Computed values

| crystal | symmetry | functional | remark | highest Γ-point phonon frequency [cm^-1] | experimental value |
|---|---|---|---|---|---|
| Na2 Sb1 Tl1 | Fm-3m | HSE | without LO-TO splitting | 159 | - |
| KZnScSe3 | Cmcm | r²SCAN+rVV10 | without LO-TO splitting | 274 | - |
| Ca3 O12 Te2 Zn3 | Ia-3d | r²SCAN | without LO-TO splitting | 756 | - |
| B1 F2 K1 O1 | P2_1/c | r²SCAN+rVV10 | without LO-TO splitting | 1292 | - |
| F8 Hg2 Li1 Ta1 | P-1 | HSE | without LO-TO splitting | 693 | - |
| C1 F1 N2 Sc1 | P4/mbm | HSE | without LO-TO splitting | 2093 | - |
| Cd1 F4 Li2 | C2/m | r²SCAN | without LO-TO splitting | 532 | - |
| As2 B1 Cs2 Na1 | Immm | r²SCAN+rVV10 | without LO-TO splitting | 980 | - |
| Cu2 Pb1 Sn1 Te3 | Pnma | r²SCAN+rVV10 | without LO-TO splitting | 231 | - |
| AgBiP2S6 | P21 | r²SCAN | without LO-TO splitting | 623 | - |
| CdCl2-type CdBr2 | R-3m | r²SCAN+rVV10 | without LO-TO splitting | 164 | - |
| Na2 O11 Ti5 | C2/m | r²SCAN | without LO-TO splitting | 977 | - |
| F5 Rb1 Si1 | R32 | r²SCAN | without LO-TO splitting | 877 | - |
| Ge1 Li2 S3 | Cmc2_1 | r²SCAN | without LO-TO splitting | 438 | - |
| Na2 Te5 | P-1 | r²SCAN+rVV10 | without LO-TO splitting | 167 | - |
| Ba1 K1 Sb1 | F-43m | r²SCAN | without LO-TO splitting | 118 | - |
| LiBF4 | Pnma | r²SCAN | without LO-TO splitting | 1154 | - |
| As2 Sr2 Zn1 | Pmmn | r²SCAN+rVV10 | without LO-TO splitting | 244 | - |
| Cs1 H3 | P4/mmm | HSE | without LO-TO splitting | 3639 | - |
| C1 La2 N2 O2 | P-3m1 | r²SCAN | without LO-TO splitting | 2094 | - |
| Ga1 In1 S2 | Cm | r²SCAN+rVV10 | without LO-TO splitting | 329 | - |
| PdSnS | Pca21 | r²SCAN+rVV10 | without LO-TO splitting | 322 | - |
| Al1 Na1 S4 Si1 | I-4 | r²SCAN | without LO-TO splitting | 528 | - |
| delafossite CuInO2 | R-3m | r²SCAN | without LO-TO splitting | 671 | highest zone-centre phonon 678 cm⁻¹ (3-layer polytype, powder, Raman) |
| Li5 Na3 O8 Si2 | C2/c | r²SCAN | without LO-TO splitting | 986 | - |
| O2 Pr2 Se1 | Amm2 | r²SCAN | without LO-TO splitting | 494 | - |
| Pt1 Ra4 Se3 | P4/mmm | r²SCAN+rVV10 | without LO-TO splitting | 136 | - |
| O4 Pr4 Se3 | Amm2 | r²SCAN | without LO-TO splitting | 498 | - |
| Fr1 La1 O2 | R3m | HSE | without LO-TO splitting | 414 | - |
| Ge1 Se2 Sn1 | Pmc2_1 | r²SCAN+rVV10 | without LO-TO splitting | 222 | - |
| Ca1 F6 Si1 | R-3 | r²SCAN | without LO-TO splitting | 714 | - |
| O6 Pb1 Si2 | C2 | r²SCAN | without LO-TO splitting | 1070 | - |